When VTiGe4(110) (F222, #22) (8.6 Å thick) is calculated with DFT (PBEsol), the computed band gap is 0.00 eV.

We ran DFT (PBEsol) on the (100) surface of In3P2Sb (Imm2) (8.6 Å film) and found that its specific surface energy is 0.55 J/m^2.

We ran HSE06@PBE on laurionite-type HPbOBr(100) (10.9 Å thick) and found that its computed band gap is 3.79 eV.

When LiCa2Mg (Fm-3m) is calculated with PET-OMat-S (machine-learned potential), the volume is 31.4 A^3/atom.

We ran hybrid DFT (HSE06) on neutral B on the P site (BP) in AlBNP (P-6m2, #187) (48-atom supercell, +1.5% in-plane biaxial strain, (0001)-oriented in the ordered crystal's frame) (remark: doubtful) and found that its computed largest eigenvalue gap in the neighborhood of the Fermi level is 0.611 eV.

When CuCoHf2Ge2 (R3m, #160) is calculated with DFT (PBEsol) (remark: without LO-TO splitting), the highest optical phonon frequency at Γ is 266 cm⁻¹.

We ran DFT (PBEsol) on Mn2BaSb2 (I4/mmm, #139) (remark: not the ground state) and found that its density of states within about 0.2 eV of the Fermi energy is 0.900 states/eV per atom, its spin polarization near EF is -35.82 % and its maximum local spin moment is 3.248 Bohr magnetons. In experiments on it, the ordered moment is 3.83 μB (for Mn, at 6 K, by neutron diffraction, on a single crystal).

When ordered Al0.5Ga0.5N (Cm, #8) is calculated with MACE-MPA-0 (machine-learned potential), the E_form is -1.00 eV atom⁻¹.

We ran DFT (PBE) on HfNiAl (P-62m) and found that its density of states within about 0.4 eV of the Fermi energy is 0.458 states/eV per atom.

We ran DFT (PBEsol) on a (11-20) slab of Ta2BP (approximately 8 Å thick, indexed in the ordered unit cell, with C on the outermost B sites) and found that its density of states within about 0.2 eV of the Fermi energy is 0.547 states/eV per atom.

We ran DFT (r2SCAN) on GaNaF4 (Cmcm, #63) and found that its volume is 13.0 A^3/atom.

We ran SevenNet-0+D3(BJ) (machine-learned potential) on a neutral Ca-on-Sn antisite in Ca3SnSe4 (Pmmm) (32-atom cell, from the pure elements) and found that its defect formation energy is -3.41 eV.

When the (0001) surface of hcp Ni (P63/mmc) (14.1 Å film) is calculated with DFT (PBE), the density of states within about 0.2 eV of the Fermi energy is 1.963 states/eV per atom, the spin polarization near EF is -82.61 % and the maximum local spin moment is 0.697 Bohr magnetons.

We ran DFT (PBE) on a neutral missing Ge atom (VGe) (3-fold site) in SnSi5C4Ge2 (P3m1, #156) (48-atom host supercell) and found that its mean outward relaxation of the nearest neighbours around the defect is -0.454 angstrom and its maximum host-atom displacement Δr_max is 0.498 angstrom.

When LiMgPdSn-type AlCoFeV(110) (8.0 Å thick) is calculated with DFT (r2SCAN) (remark: doubtful), the magnetic moment is 0.28 Bohr magnetons per atom.

When a neutral missing Ga atom (VGa) (site 2 of 2) in ordered In0.5Ga0.5As (Amm2, #38) (relative to the pure elements, supercell of 32 atoms) is calculated with DFT (r2SCAN), the defect formation energy is 3.70 eV.

We ran DFT (PBE) on substitutional Ga on the Al site (GaAl) in AlBaGe (P-6m2, #187) (biaxially strained by +2.25% in the ordered crystal's own (0001) plane, 1 out of 8) and found that its substitution energy E_sub is -0.18 eV.

We ran DFT (PBE) on the (110) surface of galena (PbS) (Fm-3m) (4.2 Å film) and found that its specific surface energy is 0.17 J/m^2.

We ran DFT (PBE) on delafossite CoPdO2 (R-3m, #166) and found that its density of states within about 0.4 eV of the Fermi energy is 0.339 states/eV per atom.

We ran DFT (PBEsol) on the (010) surface of LaYO3 (C2/m) (5.7 Å film) and found that its valence band maximum below the vacuum level is 3.86 eV.

When RuCoRh (P3m1) is calculated with DFT (PBEsol), the magnetic moment is 0.46 Bohr magnetons per atom.

When Al2Ga2InAs5 (R3m, #160) is calculated with PET-OMat-S (machine-learned potential), the volume is 24.8 A^3/atom.

We ran DFT (PBE) on Be2Ge2AsP3 (Pm, #6) and found that its E_form is -0.20 eV atom⁻¹.

We ran DFT (r2SCAN) on Bi2Ca2Sr2O(100) (Imm2, #44) (9.6 Å thick) and found that its valence band maximum below the vacuum level is 2.98 eV.

When a (11-20) film of MgZnSe2 (about 8 Å thick ({110} on the underlying cubic axes), with O for the outermost Se) is calculated with DFT (PBEsol), the average nearest-neighbor distance is 2.177 angstrom, the thickness between the outermost atoms is 6.043 angstrom and the nearest-neighbor distance between a substituted site and the rest of the film is 1.908 angstrom.

When a neutral missing Se atom (VSe) (site 2 of 5) in Zn6SSe5 (P3m1, #156) (relative to the pure elements, supercell of 36 atoms) is calculated with r2SCAN+SOC (remark: doubtful: it includes the strain energy of another functional's geometry), the defect formation energy is 3.81 eV.

We ran DFT (PBE) on neutral Ta on the Pb site (TaPb) in TaScPb2O6 (Amm2, #38) (relative to the pure elements, supercell of 30 atoms) (remark: doubtful) and found that its defect formation energy is 1.14 eV.

When a neutral missing Au atom (VAu) (site 3 of 3) in Au4Y3 (R-3, #148) (28-atom supercell, Au-rich conditions) is calculated with DFT (PBEsol), the defect formation energy is 1.92 eV.

We ran DFT (PBE) on BiIn(100) (P4/nmm, #129) (12.2 Å thick) and found that its WF is 4.00 eV.

We ran HSE06@PBE on a sheet of WSSe (P-3m1) (1 layer) (remark: doubtful) and found that its EA is 3.64 eV.

We ran PBE+D3 on a 2D form of Ga6Te5S (remark: doubtful: it includes the strain energy of another functional's geometry) and found that its ΔE_mix vs. isostructural 2D GaS and 2D GaTe is 14.93 meV/atom.

When the (110) surface of L10 MnGa (P4/mmm) (3.8 Å film) is calculated with DFT (PBE), the specific surface energy is 1.40 J/m^2.